Computed values

BAlN<sub>2</sub> (No. 156) by PBEsol -> bulk modulus B 252 GPa
WRuN (No. 129) by PET-MAD-S 1.6 (machine-learned potential) -> bulk modulus B 337 GPa
Mo<sub>3</sub>Ta (No. 65) by PET-OMAD-S (machine-learned potential) -> bulk modulus B 239 GPa
Bi<sub>3</sub>Sr (No. 221) by PET-OMAD-S (machine-learned potential) -> bulk modulus B 47 GPa
InLu<sub>3</sub>P (No. 221) by PET-OMAD-S (machine-learned potential) -> bulk modulus B 70 GPa
TiAgMoAl5 (P4/mmm) by PBEsol -> bulk modulus B 128 GPa
rocksalt ScN by PBEsol -> bulk modulus B 213 GPa; vs experimental value: bulk modulus = 221 GPa (powder, synchrotron XRD in a diamond anvil cell to 53.9 GPa)
AlScN<sub>2</sub> (No. 115) by PBEsol -> bulk modulus B 169 GPa
NbTaGe (No. 156) by PBEsol -> bulk modulus B 168 GPa
NbVTa<sub>2</sub>C<sub>2</sub> (No. 156) by MACE-MPA-0 (machine-learned potential) -> bulk modulus B 260 GPa
MgO (No. 225), under 4.5 GPa pressure by PBEsol -> bulk modulus B 176 GPa; vs experimental value: MgO (Fm-3m) at ambient pressure: bulk modulus = 163 GPa (300 K, adiabatic)
Ba<sub>2</sub>TeSe (No. 123) by PBEsol -> bulk modulus B 36 GPa